C15 LaPt2: theory against experiment

Lattice constant a: calculated: HSE06 7.804 Å; revTPSS 7.756 Å; HSE06+D3 7.675 Å; r2SCAN 7.821 Å; RPBE 7.919 Å; vdW-DF3-opt2 7.802 Å; BEEF-vdW 7.916 Å; vdW-DF-cx 7.762 Å; MS2 7.742 Å; LDA 7.695 Å; PBEsol 7.747 Å; vdW-DF2 8.133 Å; PBE 7.864 Å; PBE0 7.806 Å | expt.: 7.774 Å (diffraction); 7.781 Å (diffraction); 7.755 Å (diffraction)
Debye temperature: calculated: PET-OMAD-S (machine-learned potential) 239.8 K; PET-MAD-S 1.6 (machine-learned potential) 202.3 K; PBE 263.1 K; PBEsol 271.4 K; r2SCAN 256 K | expt.: 236 K
Volume: calculated: PET-MAD-S 1.6 (machine-learned potential) 20.03 Å³/atom; PBE 20.26 Å³/atom; revTPSS 19.44 Å³/atom; PBEsol 19.38 Å³/atom; HSE06 19.81 Å³/atom; RPBE 20.69 Å³/atom; LDA 18.97 Å³/atom; PBE0 19.82 Å³/atom; MS2 19.33 Å³/atom; HSE06+D3 18.84 Å³/atom; r2SCAN 19.95 Å³/atom; PET-OMATPES (a learned potential that was trained on r²SCAN), at its own relaxed structure and not DFT's 19.94 Å³/atom; BLYP 21.56 Å³/atom; B3LYP 20.94 Å³/atom | expt.: 19.63 Å³/atom (diffraction); 19.43 Å³/atom (diffraction); 19.58 Å³/atom (diffraction)
Band gap: calculated: vdW-DF 0.00 eV; LDA+SOC 0.00 eV; rVV10 0.00 eV; PBEsol 0.00 eV; PW91 0.00 eV; r²SCAN+rVV10 0.00 eV; PBEsol+SOC 0.00 eV; LDA 0.00 eV; r2SCAN 0.00 eV; HSE06 0.00 eV; PBE 0.00 eV; optB88-vdW 0.00 eV; vdW-DF3-opt1 0.00 eV; WC 0.00 eV | expt.: 0 eV (a metal, no gap)
Superconducting temperature: calculated: anisotropic Eliashberg theory in r²SCAN 0 K; PBEsol + spin-orbit coupling 0 K; isotropic Eliashberg theory in r²SCAN 0 K; r2SCAN 0 K | expt.: 0.46 K